Calculated properties

formula & symmetry & case & theory & remark & result & lab value \\
\hline
ordered Al0.5In0.5 & P4/mmm & - & r²SCAN & doubtful: the k-mesh, or the interpolation on it, may be too coarse & lattice constant a 3.205 Å; lattice constant c 4.145 Å & - \\
MoW2Si6 & C222 & - & GGA-PBE & - & lattice constant a 4.617 Å; lattice constant b 8.005 Å; lattice constant c 6.636 Å & - \\
Ga4SbAs3 & P-43m & - & GGA-PBE & - & lattice constant a 5.883 Å & - \\
Si2CGe & R3m & - & r²SCAN & - & lattice constant a 3.534 Å; lattice constant c 17.61 Å & - \\
lithium fluoride & I4/mmm & cadmium replacing lithium, under +0.5% of biaxial strain in the (001) plane, 1 in 16 & GGA-PBE & - & lattice constant a 2.885 Å; lattice constant c 4.595 Å; mean distance from the doped site to its 6 nearest neighbours 2.455 Å; change in volume per atom 13.37 % & - \\
MgZnO2 & R3m & Cl substituting for O (next to 3 Mg and 1 Zn), under +3% of biaxial strain in the (0001) plane ({111} on the underlying cubic axes), 1 in 14 & GGA-PBE & - & lattice constant a 3.369 Å; lattice constant c 16.03 Å; mean distance from the doped site to its 4 nearest neighbours 2.442 Å; change in volume per atom 2.969 % & - \\
sodium yttrium chloride & R-3 & - & GGA-PBEsol & - & lattice constant a 7.033 Å; lattice constant c 18.50 Å; density 2.330 g/cm³; mean distance to the nearest neighbour 2.666 Å; shortest distance between two atoms 2.621 Å & a = 6.973, c = 18.684 Å (diffraction structure refinement) \\
Pt2Ge & I4/mmm & - & GGA-PBEsol & - & lattice constant a 3.940 Å; lattice constant c 6.352 Å; density 15.59 g/cm³; mean distance to the nearest neighbour 2.530 Å; mean distance from Ge to its 8 nearest neighbours 2.530 Å & - \\
calcium nitride hydride & P-3m1 & - & GGA-PBEsol & - & lattice constant a 3.461 Å; lattice constant c 6.073 Å & - \\
Al2AsSb & P-4m2 & Si substituting for As, 1 in 8 & GGA-PBEsol & - & lattice constant a 4.183 Å; lattice constant c 5.944 Å; mean distance from the doped site to its 4 nearest neighbours 2.452 Å; change in volume per atom -0.043 % & - \\
Cd2ZnS2Se & Imm2 & In substituting for Cd (next to 4 S), 25% In & GGA-PBE & - & lattice constant a 4.160 Å; lattice constant b 4.177 Å; lattice constant c 17.94 Å; mean distance from the doped site to its 4 nearest neighbours 2.633 Å; change in volume per atom 3.156 % & - \\
Au2Ni3Sn2 & C2/m & - & GGA-PBE & - & lattice constant a 12.04 Å; lattice constant b 4.051 Å; lattice constant c 5.282 Å; density 10.96 g/cm³; mean distance to the nearest neighbour 2.595 Å; β of the conventional cell 108.2 ° & - \\
AlGa2As3 & Pm & tellurium replacing arsenic (site 5 of 6), 1 in 12 & GGA-PBE & - & lattice constant a 7.143 Å; lattice constant b 4.130 Å; lattice constant c 10.05 Å; mean distance from the doped site to its 4 nearest neighbours 2.724 Å; change in volume per atom 3.621 % & - \\
PbSn3Se4 & Pm-3m & aluminum replacing lead, 1 in 4 & r²SCAN & - & lattice constant a 6.002 Å; change in volume per atom -2.348 % & - \\
Zn6CdMgO8 & Cm & aluminum replacing zinc (site 4 of 4), 5.56% Al & GGA-PBEsol & - & lattice constant a 10.56 Å; lattice constant b 6.539 Å; lattice constant c 7.732 Å; mean distance from the doped site to its 4 nearest neighbours 1.809 Å; change in volume per atom -0.111 % & - \\
Pt3SSe5 & - & 2D form & GGA-PBEsol & - & lattice constant a 6.358 Å; height between the outermost atoms 2.618 Å & - \\
WNbSSe3 & P3m1 & tantalum replacing tungsten, 1 in 4 & r²SCAN+D3(BJ) & - & lattice constant a 3.370 Å; lattice constant c 12.72 Å; mean distance from the doped site to its 6 nearest neighbours 2.571 Å; change in volume per atom 1.236 % & - \\
Sn3Ge4Si5 & P3m1 & - & LDA & - & lattice constant a 4.046 Å; lattice constant c 20.09 Å & - \\
B1 indium nitride & - & - & r²SCAN & - & lattice constant a 4.655 Å; density 8.482 g/cm³; mean distance to the nearest neighbour 2.328 Å; mean distance from In to its 6 nearest neighbours 2.328 Å & InN (wurtzite, P63mc): density 6.78 g/cm³ \\
NiLaBN & P4/nmm & copper replacing nickel, 1 in 8 & LDA & - & lattice constant a 3.708 Å; lattice constant c 7.236 Å; mean distance from the doped site to its 4 nearest neighbours 2.146 Å; change in volume per atom 0.491 % & - \\
Al2Ga2InAs5 & R3m & - & GGA-PBE & - & lattice constant a 4.122 Å; lattice constant c 50.53 Å; density 4.575 g/cm³; mean distance to the nearest neighbour 2.498 Å; shortest distance between two atoms 2.479 Å & - \\
ordered SnS0.75Se1.25 & Pm & arsenic replacing sulfur (site 1 of 3), 1 in 6 & r²SCAN+D3(BJ) & - & lattice constant a 5.900 Å; lattice constant b 3.815 Å; lattice constant c 13.14 Å; mean distance from the doped site to its 3 nearest neighbours 2.706 Å; change in volume per atom -2.047 % & - \\
VHfS4 & - & 2D form & GGA-PBE & - & lattice constant a 5.992 Å; lattice constant b 6.953 Å; mean distance to the nearest neighbour 2.416 Å; height between the outermost atoms 2.936 Å; mean distance from Hf to its 6 nearest neighbours 2.532 Å & - \\
ScSb3Te6 & Cm & - & PBE+D3(BJ) & - & lattice constant a 7.298 Å; lattice constant b 4.214 Å; lattice constant c 20.19 Å & - \\
CaPd5 & P6/mmm & Au substituting for Pd (8-fold site), 1 in 30 & GGA-PBEsol & - & lattice constant a 5.257 Å; lattice constant c 4.404 Å; mean distance from the doped site to its 8 nearest neighbours 2.686 Å; change in volume per atom 0.509 % & - \\
vanadium diselenide & P-3m1 & - & r²SCAN+D3(BJ) & - & lattice constant a 3.326 Å; lattice constant c 6.172 Å; density 5.865 g/cm³; mean distance to the nearest neighbour 2.468 Å; mean spacing of the layers 6.172 Å & a = 3.358, c = 6.101 Å (1T polytype, 300 K, powder X-ray diffraction) \\
delta′-Al3Li & - & - & GGA-PBE & - & lattice constant a 4.025 Å; density 2.238 g/cm³; mean distance to the nearest neighbour 2.846 Å; shortest distance between two atoms 2.846 Å & a = 4.01 Å (δ' (L12)) \\
SnSiGe2 & P3m1 & under +2% of biaxial strain in the (0001) plane & LDA & - & lattice constant a 4.146 Å; lattice constant c 6.699 Å & - \\
WNbS3Se & P3m1 & - & PBE+D3(BJ) & - & lattice constant a 3.260 Å; lattice constant c 12.13 Å & - \\
ordered W0.5Mo0.5O3 & P4mm & fluorine replacing oxygen (next to 1 W), 1 in 24 & GGA-PBE & - & lattice constant a 5.315 Å; change in volume per atom 0.085 % & - \\
NiAs-type AlP & P63/mmc & Te substituting for P, under -0.5% of biaxial strain in the (0001) plane, 1 in 36 & GGA-PBEsol & - & lattice constant a 3.552 Å; lattice constant c 5.816 Å; mean distance from the doped site to its 6 nearest neighbours 2.720 Å; change in volume per atom 0.754 % & - \\
PtIrGeSi & Pm & - & GGA-PBE & - & lattice constant a 5.566 Å; lattice constant b 3.632 Å; lattice constant c 6.169 Å; β of the conventional cell 90.25 ° & - \\